## ScGaIn2O6 (space group #146)
SCAN results
remark: doubtful: it includes the strain energy of another functional's geometry
ΔH_mix relative to ScInO3 (R3c) and GaInO3 (R3c): 3.836 meV/atom

## ScGaZnO4 (space group R3m), (11-20) surface, 6.5 Å film
LDA results
calculated bandgap: 2.78 eV

## ordered Sc0.25Al0.75N (space group #221), neutral Al on the Sc site (Al_Sc), 32-atom supercell
r2SCAN results
mean radial shift ⟨Δr⟩ of the defect's first neighbours (negative if inward): -0.083 Å
maximum displacement of a host atom from its unrelaxed position: 0.083 Å

## Ga2O3, (100) surface slab, roughly 12 Å in thickness, outermost Ga sites occupied by In
AM05 results
valence band maximum below the vacuum level: 6.85 eV

## WC-type TaC, Mo substituting for Ta (Mo_Ta), 1 out of 18
r2SCAN results
energy of substitution: 0.15 eV

## RuCoAl2 (space group #166), Pd substituting for Co (Pd_Co), 1 out of 8
AM05 results
density of states N(E) averaged over approximately EF ± 0.4 eV: 0.614 states/eV per atom

## Al2Se3 (space group Cc), neutral He interstitial, 30-atom cell
r2SCAN results
maximum displacement of a host atom from its unrelaxed position: 0.212 Å

## NaCl-type LaTe
PBE results
ΔHf: -1.59 eV atom⁻¹
observed: formation enthalpy -279.2 kJ/mol (298 K, Knudsen effusion mass spectrometry)

## Cd5ZnO6 (space group #164), neutral Zn on the Cd site (Zn_Cd) (site 2 of 3), pure-element reservoirs, 36-atom supercell
PBE+D3(BJ) results
remark: doubtful: it includes the strain energy of another functional's geometry
defect formation enthalpy ΔHf: -0.42 eV

## Li3Ga2 (space group #166), (0001) surface, film 18.4 angstroms in thickness
PBEsol results
γ_surf: 1.94 J m⁻²

## alumotantite (AlTaO4), (010) surface, film 11.4 angstroms in thickness
PBE0@PBE results
calculated bandgap: 6.00 eV

## Li3AgBe4P4 (space group #107)
PBE0@PBE results
calculated maximum gap around the Fermi energy: 2.118 eV
calculated HOMO-LUMO gap: 2.118 eV

## galena (PbS)
GW (G₀W₀@PBE) results
calculated bandgap: 0.76 eV
observed: band gap 0.42 eV (NaCl type)

## MnP-type PtGe, (001) surface, film 9.2 angstroms in thickness
SCAN results
E_vac − EF: 4.85 eV

## BaMn2Sb2 (space group #139), (101) surface, film 8.4 angstroms in thickness
r2SCAN results
remark: not the ground state
density of states N(E) averaged over approximately EF ± 0.2 eV: 0.405 states/eV per atom
spin polarisation of the electronic states near the Fermi level: -7.94 %
maximum site-projected spin moment: 3.511 Bohr magnetons

## Ba5SrO6 (space group #12), neutral Ba vacancy (V_Ba) (site 1 of 3), pure-element reservoirs, 24-atom supercell
AM05 results
remark: doubtful: it includes the strain energy of another functional's geometry
defect formation enthalpy ΔHf: 6.39 eV

## wurtzite AlN (space group P63mc), (10-10) surface, 8.1 Å film
revTPSS results
valence band maximum below the vacuum level: 5.64 eV
observed: AlN (P63mc): ionisation energy 9.5 eV (air-exposed epitaxial film, unchanged after sputter and anneal, synchrotron ARUPS)

## Cs2Cu2TiSe4 (space group P42/mcm)
PBEsol results
cell length a: 5.781 Å
unit-cell edge length c: 14.22 Å
observed: a = 5.852 Å (153 K, X-ray diffraction)

## Y5In3O12 (space group #1)
MACE-MPA-0 (machine-learned potential) results
mean atomic volume: 13.8 Å³/atom

## tetragonal SrZrO3
MACE-MPA-0+D3(BJ) (machine-learned potential) results
ΔHf: -3.48 eV atom⁻¹
observed: SrZrO3 (Pnma): formation enthalpy -422.6 kcal/mol (298 K)

## ordered PtSe1.75Te0.25, P substituting for Se (P_Se) (site 4 of 7) in a sheet, 1 out of 14
PBE results
remark: doubtful
E_vac − EF: 4.97 eV

## alpha-Sr2VO4 (space group I4/mmm), (001) surface, 18.8 Å film
r2SCAN results
magnetic moment per atom: 0.14 μ_B/atom

## MoB2, (11-20) surface slab, roughly 11 Å in thickness, outermost Mo sites occupied by Cr
rev-vdW-DF2 results
E_vac − EF: 5.74 eV

## LaNbGe3 (space group #194)
PBEsol results
incompressibility: 104 GPa

## ordered Hf0.5Zr0.5C (space group #123), (110) surface, film 9.4 angstroms in thickness
PW91 results
density of states N(E) averaged over approximately EF ± 0.2 eV: 0.167 states/eV per atom

## TiO2, (001) surface slab, roughly 9 Å in thickness, outermost O sites occupied by Se
LDA results
mean nearest-neighbor separation: 1.950 Å
thickness between the outermost atoms: 9.482 Å
substituent–host nearest-neighbor distance in the film: 2.293 Å

## ordered GaP0.75As0.25 (space group #115), neutral P vacancy (V_P) (site 2 of 2), 32-atom supercell
optB88-vdW results
remark: doubtful
net magnetic moment of the simulation cell (spin only): 0.001 Bohr magnetons
maximum site-projected spin moment: 0.000 Bohr magnetons

## BiSb5Te9 (space group #8), two-dimensional crystal, 2 ML
r2SCAN+D3(BJ) results
electron affinity (EA): 4.25 eV

## alpha-quartz SiO2 (space group #154), (0001) surface, film 10.9 angstroms in thickness
r2SCAN results
valence band maximum below the vacuum level: 8.69 eV
observed: SiO2 (amorphous): ionisation energy 9.4 eV

## In3Ga2Al3PN7 (space group #8)
PBEsol results
average bond length from P to its 4 closest atoms: 2.290 Å
average bond length from N to its 4 closest atoms: 2.039 Å

## ordered Al0.5Ga0.5As (space group #123), Zn substituting for Al (Zn_Al), 1 out of 8
PBE+D3(BJ) results
remark: doubtful: it includes the strain energy of another functional's geometry
energy of substitution: 0.59 eV

## ScAlB10N12 (space group #44)
PET-OMAD-S+D3(BJ) (machine-learned potential) results
remark: doubtful: the cell and its end members may not have kept one structure
ΔH_mix relative to AlB5N6 (P-62m) and ScB5N6 (P-62m): 14.52 meV/atom